DFT results

At the CHGNet 0.3.0 (machine-learned potential) level, a (100)-oriented UCu₂Ge₂ surface [I4/mmm, #139] (film 7.9 angstroms in thickness) shows a surface energy γ of 0.9 J/m^2.
At the r2SCAN+D4 level, Al₃GaP₂As₂ [P-1, #2] shows a harmonic average of the effective mass of holes over crystal directions of 0.208 m_e and a ΔE_mix vs. P21/m Ga₂PAs and P21/m Al₂PAs of -6.020 meV/atom.
According to r2SCAN meta-GGA, a (11-20)-oriented Ti₄GaAlN₂ surface [P-6m2, #187] (film 7.4 angstroms in thickness) has a DOS near EF (about ±0.2 eV) of 0.575 states/eV per atom.
According to OFR2, KLi₂Au₃P₂ [R-3m, #166] has a formation enthalpy of -0.4 eV atom⁻¹.
At the mBEEF level, a substitutional Hf impurity at the Sc site in ScTaCr₄ [F-43m, #216] (site fraction 1/4) shows a DOS near EF (about ±0.4 eV) of 0.627 states/eV per atom.
According to r2SCAN meta-GGA, a substitutional Hf impurity at the Sc site in MgSc₂Co [P4/mmm, #123] (site fraction 1/16) has a ΔE_sub of 0.3 eV.
At the DFT (PBEsol) level, a substitutional Be impurity at the Co site in Heusler MnCo₂Si [Fm-3m, #225] (site fraction 1/16) shows a ΔE_sub of 0.9 eV.
At the DFT-LDA level, Ir substituting for Ta in Ta2AlC MAX phase [P63/mmc] (1 in 16) shows a DOS near EF (about ±0.4 eV) of 0.363 states/eV per atom.
At the r2SCAN meta-GGA level, a (001)-oriented Mg₂YAu surface [Cmcm, #63] (film 12.0 angstroms in thickness) shows a mean nearest-neighbor separation of 2.811 angstrom, a slab thickness d between the centres of the outermost atoms of 11.03 angstrom and a minimum distance between any two atoms of 2.720 angstrom.
At the r2SCAN+rVV10 level, ZrSnPt₃Se₁₀ [P3m1, #156] shows a DOS near EF (about ±0.4 eV) of 0.137 states/eV per atom.
At the HISS level, S substituting for P in Zr4CuP [P4/mcc] (1 in 4) shows a DOS near EF (about ±0.4 eV) of 0.615 states/eV per atom.
At the HLE16 level, a sheet of Ga2Te5 [Cmc21] (2 layers) shows a calculated E_gap of 1.2 eV. Experimentally, Ga2Te5 (I4/m) has a smallest direct gap of 1.36 eV (film, optical absorption corrected for scattering).
According to DFT (PBEsol), a (010)-oriented In₂Al₂AsSb₃ surface [P1, #1] (film 4.4 angstroms in thickness) has an electron affinity of 3.7 eV.
At the SevenNet-l3i5 (machine-learned potential) level, Si substituting for V in D022 VPt3 [I4/mmm] (1 in 8) shows a ΔE_sub of 0.6 eV.
At the r2SCAN meta-GGA level, the (110) surface of WAl [P4/nmm] (11.5 Å film) shows a DOS near EF (about ±0.2 eV) of 0.437 states/eV per atom.
At the r2SCAN+D4 level, SrAl [C2/m] shows a volume of 37 A^3/atom.